Hf₂Ag(100) surface (space group I4/mmm), 8.0 Å film | GGA-PBEsol | work function Φ: 3.1 eV
Si₇C (space group R3) | GGA-PBE (remark: doubtful) | density of states within about 0.4 eV of the Fermi energy: 0.152 states/eV per atom
1T-HfS2 (space group P-3m1) | PET-OMAD-S+D3(BJ) (machine-learned potential) | mean atomic volume: 20 Å^3/atom
orthorhombic Bi2Se3 (space group Pnma) | HSE06@PBE | calculated minimum direct band gap: 1.518 eV [experiment: Bi2Se3 (tetradymite, R-3m): band gap 0.27 eV (298 K)]
TlI (thallium(I) iodide) (space group I4/mmm), neutral Tl interstitial, under +1% of biaxial strain in the (001) plane, 32-atom cell | GGA-PBEsol (remark: doubtful) | total magnetic moment per cell: 0.208 μ_B | maximum atom-resolved spin moment: 0.025 μ_B
Sb₄SeSTe₄ (space group Pm), two-dimensional crystal, 1 layer | DFT-LDA (remark: doubtful) | ionization potential (IP): 5.2 eV
HfTiO₄ (hafnium titanate) (space group P2₁) | MACE-MPA-0 (machine-learned potential) | mean atomic volume: 11 Å^3/atom
SrF₂ (strontium fluoride) (space group Pnma) | DFT-LDA | mean atomic volume: 14 Å^3/atom [experiment: SrF2 (Fm-3m): volume 16.26 Å³/atom (diffraction)]